Computed values

SrCuO2 (Cmcm) was studied in DFT (r2SCAN), where its cell volume per atom equals 13.5 Å^3/atom.

Nb2Fe (P-3m1, trigonal) was studied in DFT (r2SCAN) (remark: doubtful: a missing or small moment may come from starting with too little spin, or none; without LO-TO splitting), where its top zone-centre optical mode equals 258 cm^-1.

Measurements on BI3 (P63/m) find a volume of 38.96 Å³/atom (diffraction). boron triiodide (BI3) (P6_3/m, hexagonal) was studied in PET-OMat-S+D3(BJ) (machine-learned potential), where its cell volume per atom equals 37.9 Å^3/atom.

In the lab, Ga2Se3 (β, Cc) shows a band gap of 2.04 eV (77 K, indirect, electroabsorption). gallium(III) selenide (Ga2Se3) (Cm, monoclinic) was studied in GW (G0W0 from r2SCAN), where its calculated band gap equals 2.09 eV.

Pd2Cd3 (P-3m1, trigonal) was studied in hybrid DFT (HSE06), where its cell volume per atom equals 20.0 Å^3/atom.

Within BLYP, MgIrGa (I4mm) (+2% biaxial strain in the (001) plane) (remark: without LO-TO splitting) is found to have a top zone-centre optical mode of 300 cm^-1.

ordered Zn0.25Cd0.5Hg0.25Se (Pmm2, orthorhombic) was studied in PBEsol+U, where its calculated band gap equals 0.19 eV.

V3Mo3Ge2 (R32, rhombohedral) was studied in hybrid DFT (HSE06), where its cell volume per atom equals 13.9 Å^3/atom.

TiNi2Cu (I-4m2, tetragonal) was studied in DFT (r2SCAN), where its mass per unit volume equals 8.084 g cm⁻³, its mean NN distance equals 2.487 Å, its a-axis lattice constant equals 3.517 Å, its lattice parameter c equals 7.601 Å and its average of the 12 shortest interatomic distances from the Ti site equals 2.555 Å.

MgGeBi2 (I-42d, tetragonal) was studied in MACE-MPA-0 (machine-learned potential), where its formation energy from the elements equals 0.12 eV atom⁻¹.

Within hybrid DFT (HSE06), ordered CuGaSe0.5Te1.5 (C2, monoclinic) is found to have a cell volume per atom of 26.2 Å^3/atom.

Within hybrid DFT (HSE06), Ti2CoAl3 (R-3m, rhombohedral) (remark: without LO-TO splitting) is found to have a top zone-centre optical mode of 545 cm^-1.

Within optPBE-vdW, AuCu5In2 (I4/mmm, tetragonal) is found to have a cell volume per atom of 15.5 Å^3/atom.

AgAlS2 (P3m1) (+1.5% biaxial strain in the (0001) plane) was studied in WC, where its strain energy equals 3.705 meV per atom and its mean biaxial stress (tension positive) equals 2.145 GPa.

Within hybrid DFT (HSE06), Cs2Ga2As2O (C2/m, monoclinic) is found to have a mean interatomic distance between arsenic and its 3 nearest neighbouring atoms of 2.537 Å.

Within WC, LiCa2NS (P4/mmm, tetragonal) is found to have a strong-absorption onset (α = 10 μm⁻¹) of 2.621 eV, a reflectance at 589 nm of 23.29 %, a refractive index at a wavelength of 589 nm of 2.858, an optical extinction coefficient at a wavelength of 589 nm of 0.142, a refractive index at a wavelength of 193 nm of 1.825 and an optical extinction coefficient at a wavelength of 193 nm of 1.576.